DFT results

According to MACE-MPA-0 (machine-learned potential), SnZnCu2S2Se2 (space group No. 5) has a volume of 22.1 Å³ per atom. According to DFT (PBEsol), AuV8 (space group No. 139) (ε_biax = +2% in the (001) plane) has a volume of 13.6 Å³ per atom. At the PET-OMat-S (machine-learned potential) level, Si3Ge2Sn (space group No. 156) (uniaxially strained by -2.4% along [0001]) shows a volume of 23.4 Å³ per atom. At the HISS level, TlLi3 (space group No. 225) (ε_biax = +0.5% in the (111) plane) shows a volume of 18.8 Å³ per atom. Measurements on unstrained TlLi3 (Fm-3m) find a volume of 18.55 Å³/atom (diffraction). At the rev-vdW-DF2 level, AlIrRuHf (space group No. 216) shows a volume of 15.3 Å³ per atom. At the HSE06+D3 level, ScBrI2 (space group No. 12) shows a volume of 36.5 Å³ per atom. According to HISS, In3Al2N3P2 (space group R3m) has a volume of 16.7 Å³ per atom. According to DFT-LDA, ordered SrMg0.5Zn0.5 (space group No. 160) (remark: doubtful: it relaxed to a cell whose proportions differ from the given one's by over 8%) has a volume of 34.6 Å³ per atom. According to DFT-LDA, SnGeSi6 (space group Pmm2) has a volume of 21.3 Å³ per atom. According to r2SCAN meta-GGA, Co3NbSi4 (space group No. 146) has a volume of 12.2 Å³ per atom. At the r2SCAN+rVV10 level, r-BN (uniaxially strained by +1.5% along [11-20]) shows a volume of 8.9 Å³ per atom. When unstrained BN (F-43m) is measured, the volume is 5.91 Å³/atom (diffraction). At the PET-OMat-S (machine-learned potential) level, MgB2GeO6 (space group No. 148) shows a volume of 9.0 Å³ per atom. At the r2SCAN+D3(BJ) level, InGa3Te3Se (space group P3m1) (+0.75% biaxial strain in the (0001) plane) shows a volume of 30.6 Å³ per atom. At the MACE-MPA-0 (machine-learned potential) level, Cd5SSeTe3 (space group No. 160) shows a volume of 33.3 Å³ per atom. According to MACE-MPA-0 (machine-learned potential), InY2La (space group No. 123) has a volume of 30.8 Å³ per atom. At the DFT (PBEsol) level, TiHfNS (space group No. 164) shows a volume of 12.9 Å³ per atom.